Computed values

## Al2B2N3As [P-6m2, hexagonal]
rVV10 results
enthalpy of formation: 1.25 eV/atom

## MgZn2O3 [Cm, monoclinic], Cm order with 50% unlike pairs
rVV10 results
remark: doubtful: it includes the strain energy of another functional's geometry
enthalpy of formation: -1.99 eV/atom

## Ta2NbN3 [P3]
r2SCAN meta-GGA results
enthalpy of formation: -1.38 eV/atom

## BiAlO3 [R3m, rhombohedral]
GGA-PBE results
enthalpy of formation: -2.08 eV/atom

## cubic perovskite NaMgF3
DFT-LDA results
remark: doubtful: it includes the strain energy of another functional's geometry
enthalpy of formation: -3.43 eV/atom
experimental value: NaMgF3 (Pnma): formation enthalpy = -1702 kJ/mol (powder, 298 K, precipitation calorimetry)

## AlPAs2 [P-3m1, trigonal]
SevenNet-0 (machine-learned potential) results
remark: doubtful: it includes the strain energy of another functional's geometry
enthalpy of formation: -0.05 eV/atom

## PtRuGeSi [P21]
PET-OMat-S (machine-learned potential) results
enthalpy of formation: -0.40 eV/atom

## Cd2Sb2O5 [P-3m1, trigonal]
rev-vdW-DF2 results
enthalpy of formation: -1.08 eV/atom